DFT results

| Crystal | Symmetry | Case | experiment | Theory | Remark | Result |
|---|---|---|---|---|---|---|
| WSeTe | - | neutral missing Se atom in a sheet, 36-atom cell, from the pure elements | - | revPBE | doubtful: it includes the strain energy of another functional's geometry | formation energy 2.58 eV |
| ordered In0.5Al0.5N(11-20) slab | P3m1 | 8.3 Å film | - | r2SCAN meta-GGA | - | ionization energy 5.44 eV |
| Nb6AsP5 | Cm | Zr replacing Nb (site 4 of 6), 1 in 18 | - | DFT-LDA | - | computed gap between filled and empty levels 0.000 eV |
| PdPtSbBi | P3m1 | neutral Sb vacancy, 36-atom cell | - | DFT (PBE) | - | mean outward shift of the defect site's first shell of neighbours 0.174 Å; largest shift of a host atom 0.277 Å |
| AlAgLi2(110) slab | F-43m | 6.6 Å film | - | MACE-MPA-0 (machine-learned potential) | - | surface energy 0.79 J/m² |
| Pd (palladium) | - | (001) face, 11.7 Å film | Pd (fcc, Fm-3m): mean surface energy = 2.1 J/m² | DFT (PBEsol) | - | surface energy 1.93 J/m² |
| MoNbSi4 | Cmmm | - | - | DFT (PBE) | - | formation energy -0.47 eV per atom |
| TaVO4(100) slab | Cmmm | 9.9 Å film | - | DFT (PBE) | - | mean distance to the nearest neighbour 1.931 Å; distance between the film's outermost nuclei 8.975 Å; shortest distance between two atoms 1.806 Å |
| AlIn6P2As5 | Cm | - | - | DFT (PBEsol) | - | formation energy -0.23 eV per atom |
| TaRe | Cmmm | Hf substituting for Ta, 1 in 16 | - | DFT (PBE) | doubtful: it includes the strain energy of another functional's geometry | substitution energy 0.03 eV |
| Al2GaIn2P5(11-20) slab | R3m | 4.0 Å film | - | HSE06+D3(BJ) | - | computed smallest direct gap 2.948 eV |
| CoB (cobalt monoboride) | Pnma | - | volume = 7.86 Å³/atom (diffraction) | r2SCAN meta-GGA | - | volume 7.6 Å³ per atom |
| FeCo(010) slab | Cmmm | 12.0 Å film | - | EAM (force field) | - | surface energy 1.77 J/m² |
| ordered Sn0.5Ge0.5Se | P2_1/m | two-dimensional crystal, 2 layers | - | r²SCAN+rVV10 | - | ionization energy 4.87 eV |
| tetragonal BaFe2As2 | I4/mmm | (101) surface, 11.4 Å film | BaFe2As2 (122-type iron arsenide, I4/mmm): work function = 1.8 eV ((001) face, photoemission spectroscopy) | DFT (PBE) | doubtful | work function 4.10 eV |
| MoSiC2(11-20) slab | P6_3mc | 6.2 Å film | - | DFT-LDA | - | work function 5.00 eV |